At the HSE06 level, B₄Ni [R-3m] (-1% biaxial strain parallel to (0001)) shows a mean atomic volume of 7.1 Å^3/atom.
According to HSE06, PtNi2Pb [I-4m2] has a calculated E_gap of 0.00 eV.
According to vdW-DF-cx, Au₃La₂Si [Pmm2] (remark: doubtful: it includes the strain energy of another functional's geometry) has an E_f of -0.75 eV atom⁻¹.
According to r2SCAN+rVV10, Hf₂Pt₂Se₇Te [P3m1] (remark: without LO-TO splitting) has a highest optical phonon frequency at Γ of 230 cm⁻¹.
According to r2SCAN, AsGa₆N₅ [P31m] has a CBM effective mass of 0.15 m₀.
According to PBEsol+SOC, Cu₂GeSiY [I4mm] has a near-Fermi-level density of states (DOS, window half-width ≈ 0.2 eV) of 0.232 states/eV per atom.
According to r2SCAN, delafossite CuAlO2 [R-3m] (+1.5% biaxial strain in the (10-10) plane, other dimensions held) (remark: without LO-TO splitting) has a highest optical phonon frequency at Γ of 740 cm⁻¹. Experiment gives unstrained CuAlO2 (delafossite 3R, R-3m) a highest zone-centre phonon of 773 cm⁻¹ (powder, 300 K, Raman spectroscopy).
According to HSE06, CdZn2Se3 [P3m1] (at 1.5 GPa) has an a of 4.090 Å, a unit cell dimension c of 10.11 Å, a crystallographic density Dx of 5.443 g/cc and a mean nearest-neighbour (NN) spacing of 2.476 Å.
According to PET-OMat-S (machine-learned potential), Mg2Hg4SeS5 [Cm] has a polycrystalline shear wave velocity of 1.712 km s⁻¹ and a Debye temperature from elastic constants of 192.9 K.
At the EAM (force field) level, hcp Au [P63/mmc] (+1% uniaxial strain along [11-20]) shows a total energy per atom referenced to zero strain of 0.450 meV atom⁻¹ and a σ_uniaxial (tensile > 0) of 0.828 GPa.
At the BEEF-vdW level, MgO₂ZnZr₆ [Fm-3m] (remark: doubtful: the cell and its end members may not have kept one structure) shows a MgZr₃O–ZnZr₃O mixing energy (Pm-3m endmembers as reference) of 5.812 meV atom⁻¹.
At the MS-B86bl level, RuCoNiAl3 [P4mm] (-1% biaxial strain in the (001) plane) shows a mean atomic volume of 12.1 Å^3/atom.
At the HSE06 level, BeRbSb [P-6m2] shows a CBM effective mass of 0.45 m₀.
At the r2SCAN level, Au₂RhSc [P4/mmm] (uniaxial [110] strain of -1.5%) shows an average transverse strain of 0.595 %.
At the HSE06 level, C₃Si₂Sn₅ [Cm] shows a calculated E_gap of 0.00 eV.
At the HSE12s+SOC level, Pt4GaGe [P4/mmm] shows a near-Fermi-level density of states (DOS, window half-width ≈ 0.2 eV) of 0.138 states/eV per atom.